DFT results

| Crystal | Space group | System | Theory | Result | measured |
|---|---|---|---|---|---|
| strontium orthovanadate (Sr3V2O8) | #166 | - | r²SCAN+U | volume 14.1 Å³ per atom | volume = 14.10 Å³/atom (diffraction) |
| OsIr | P-3m1 | - | r²SCAN | density 22.46 g/cm³; energy above competing phases 7 meV/atom; cohesive energy 7.63 eV/atom; states at Fermi level 0.64 per eV per atom | - |
| Mg3Al2Si3O12 | #230 | - | r²SCAN | density 3.57 g/cm³; energy above competing phases 17 meV/atom; cohesive energy 6.13 eV/atom | density = 3.56 g/cm³ (garnet, given as specific gravity) |
| vanadium molybdenum nitride (V3MoN5) | #186 | - | r²SCAN | formation energy -0.98 eV per atom | - |
| intermetallic LaSn | #63 | - | r²SCAN | density 6.62 g/cm³; cohesive energy 4.52 eV/atom; states at Fermi level 0.724 per eV per atom | - |
| ThHfSi2O8 | C2/c | N on O's site | the study of a defect (r²SCAN, against HSE06's band edges) | defect's formation energy in mid-gap, under the growth that favours it 1.45 eV | - |
| Hf4PbC3Bi | P2/m | - | r²SCAN | shear modulus 34 GPa; Young's modulus 86 GPa | - |
| Ca5YWO7F5 | #1 | - | r²SCAN+rVV10 | formation energy -3.62 eV per atom | - |
| VAsO4 | #198 | - | r²SCAN | calculated least direct gap 3.41 eV | - |
| Sr2CaGeI2 | #12 | - | r²SCAN+rVV10 | shear modulus 15 GPa; Young's modulus 38 GPa | - |
| kukharenkoite-(La) (Ba2La(CO3)3F) | - | - | r²SCAN | density 4.66 g/cm³; energy above competing phases -3 meV/atom; cohesive energy 6.22 eV/atom | - |
| titanium germanide (Ti2Ge) | #129 | - | r²SCAN | bulk modulus 130 GPa | - |